{"compound": "ordered Ba0.25Sr0.75IBr", "space_group": "Pm, #6", "method": "r2SCAN", "average volume per atom [Å3/atom]": 34.9}
{"compound": "ZnCdO2", "space_group": "P4/mmm", "method": "PBEsol+U", "average volume per atom [Å3/atom]": 11.3}
{"compound": "ordered Zn1.5Cd0.5OSe", "space_group": "C2, #5", "method": "PBEsol", "average volume per atom [Å3/atom]": 17.3}
{"compound": "O5Ta2", "space_group": "Pmmn, #59", "method": "r2SCAN", "average volume per atom [Å3/atom]": 13.8, "observed": "O5Ta2 (Pmmm): volume = 12.73 Å³/atom (diffraction)"}